Computed values

At the r²SCAN, intrinsic part, bands filled at 300 K level, AlHf2Si2 [P4/mbm, tetragonal] shows a r2SCAN SHC of -467 ħ/e S/cm and a σSH (r2SCAN, spin ∥ spin current) of 332 ħ/e S/cm.
According to DFT-HSE06, Cd2GeP4Si [I-4, tetragonal] has a calculated band gap Eg of 2.08 eV.
At the DFT-r2SCAN level, CuLuO2 [P63/mmc, hexagonal] shows a compression modulus of 136 GPa.
At the GLLB-SC level, wakefieldite (yttrium orthovanadate) shows a calculated difference between the direct and fundamental band gaps (GLLB-SC) of 0.00 eV.
At the DFT-HSE06 level, Ga2Se6Zn3 [R3, rhombohedral] shows a magnetic moment per atom of 0.00 μ_B/atom.
According to G₀W₀@r²SCAN, Au3Nb [I4/mmm, tetragonal] has a G0W0 electron lifetime at 2 eV of 2.62 fs, an electron IMFP at 2 eV (G0W0) of 1.9 nm, an electron IMFP at 5 eV (G0W0) of 1.2 nm, a τh at 2 eV (G₀W₀) of 6.4 fs and a hole λ_inel (2 eV, G₀W₀) of 4.2 nm.
Experiment gives SnO2 (P42/mnm) an ionisation energy of 7.9 eV (valence band maximum relative to vacuum). According to DFT-r2SCAN, an alpha-PbO2-type tin dioxide(110) slab [Pbcn, orthorhombic] has an ionisation energy of 7.46 eV.
According to DFT-HSE06, α-CaAlF5 [C2/c] has a calculated smallest direct gap of 9.63 eV.
At the DFT-r2SCAN level, the (20-1) surface of Ba3Ag3Zn [C2/m] shows a work function Φ of 2.14 eV.
At the r²SCAN, from the Fermi surface level, Ni2In-type dicobalt germanide shows an average plasma frequency of 2.68 eV.
According to the bands' velocities (r²SCAN, with PBEsol's spin-orbit correction), SbSc4Te3 [P-3m1, trigonal] (spin-orbit: if heavy) has a plasma frequency ωp (r²SCAN, with any spin-orbit correction) of 2.77 eV.
Experiment gives SnO (P4/nmm) a volume of 18.13 Å³/atom (296 K, diffraction). According to r²SCAN+rVV10, tin monoxide [Cmce, orthorhombic] has a volume of 17.7 Å³ per atom.